First-principles data

Within r²SCAN, Ir3Au (R-3m) ((0001) plane strained biaxially by +2%) is found to have a volume per atom of 15 Å3/atom.
Ba3Pd3Zn3Ga2Si (Cm) was studied in PET-OMAD-S (machine-learned potential), where its volume per atom equals 24 Å3/atom.
stannite Cu2ZnSiS4 (I-42m) was studied in HSE06 (remark: doubtful: the cell isn't fully relaxed), where its volume per atom equals 18 Å3/atom. When Cu2ZnSiS4 (Pmn21) is measured, the volume is 18.26 Å³/atom (296 K, diffraction).
Pt3Au6ZnHg2 (Cmm2) (+1% biaxial strain in the (100) plane) was studied in HSEsol, where its volume per atom equals 17 Å3/atom.
Ti2Ru4AgAl3 (P4mm) was studied in r²SCAN, where its volume per atom equals 14 Å3/atom.
Within HSE06, IrPdNi2Si2 (P4mm) is found to have a volume per atom of 12 Å3/atom.
Within MACE-MPA-0 (machine-learned potential), CuAuSn (I4/mmm) (+4.5% uniaxial strain parallel to [110]) is found to have a volume per atom of 19 Å3/atom.
Within HSE06, In3Al3NP5 (P3m1) (under an applied pressure of 4.5 GPa) is found to have a volume per atom of 20 Å3/atom.